DFT results

## RhNiAg2 in P4/mmm
PBEsol results
bulk modulus: 171 GPa

## rock salt lead telluride
PBEsol results
bulk modulus: 45 GPa
experimental value: bulk modulus = 39.8 GPa

## ordered Si$_{0.25}$Ge$_{0.75}$O$_{2}$ in Immm
PBEsol results
bulk modulus: 245 GPa

## RuLaC in P4/nmm
r2SCAN results
bulk modulus: 65 GPa

## rock salt calcium selenide in Fm$\bar{3}$m
PBEsol results
bulk modulus: 52 GPa
experimental value: bulk modulus = 52 GPa (298 K, isothermal)

## ZrCo$_{2}$Si$_{2}$ in I4/mmm, under 5 GPa pressure
PET-OMAD-S (machine-learned potential) results
bulk modulus: 206 GPa

## AlAgTi$_{2}$ in P3m1
PET-MAD-S 1.6 (machine-learned potential) results
bulk modulus: 91 GPa

## LaPd2Ge2 in I4/mmm
PBEsol results
bulk modulus: 119 GPa

## SnSi$_{5}$ in I$\bar{4}$m2
PET-MAD-S 1.6 (machine-learned potential) results
bulk modulus: 77 GPa

## KScTe2 in R-3m
LDA results
bulk modulus: 37 GPa

## rock-salt LiCl in Fm-3m
PBEsol results
bulk modulus: 35 GPa
experimental value: bulk modulus = 35.4 GPa (4.2 K)

## ordered Rb$_{0.75}$K$_{0.25}$I in Pm$\bar{3}$m
PBEsol results
bulk modulus: 11 GPa

## Sn$_{2}$Cu$_{3}$Ag$_{3}$ in P$\bar{6}$m2
PBEsol results
bulk modulus: 111 GPa

## cubic diamond (carbon), under 3 GPa pressure
PBE results
bulk modulus: 444 GPa
experimental value: C (diamond, Fd-3m) at ambient pressure: bulk modulus = 442 GPa (isothermal)

## MgZnO2 in R-3m, +1.5% biaxial strain in the (0001) plane
PBEsol results
bulk modulus: 158 GPa

## AlGaScN$_{3}$ in I4mm
PBEsol results
bulk modulus: 223 GPa

## TiTaCo6 in P-6m2
SevenNet-l3i5 (machine-learned potential) results
bulk modulus: 218 GPa

## Rb$_{6}$TeSe$_{2}$ in Immm
PBEsol results
bulk modulus: 14 GPa

## Al4P3As in P-4m2
PET-OMAD-S (machine-learned potential) results
bulk modulus: 79 GPa

## face-centered cubic lithium metal
PET-OMAD-S (machine-learned potential) results
bulk modulus: 13 GPa
experimental value: Li (Im-3m): bulk modulus = 11.6 GPa (isothermal)

## rock-salt ScAs in Fm-3m
PBEsol results
bulk modulus: 93 GPa

## RuZr$_{2}$B in P6$_{3}$/mmc
PET-MAD-S 1.6 (machine-learned potential) results
bulk modulus: 139 GPa

## InBN$_{2}$ in P$\bar{4}$m2
PBEsol results
bulk modulus: 219 GPa

## palladium
PBEsol results
bulk modulus: 204 GPa
experimental value: bulk modulus = 180.8 GPa (300 K)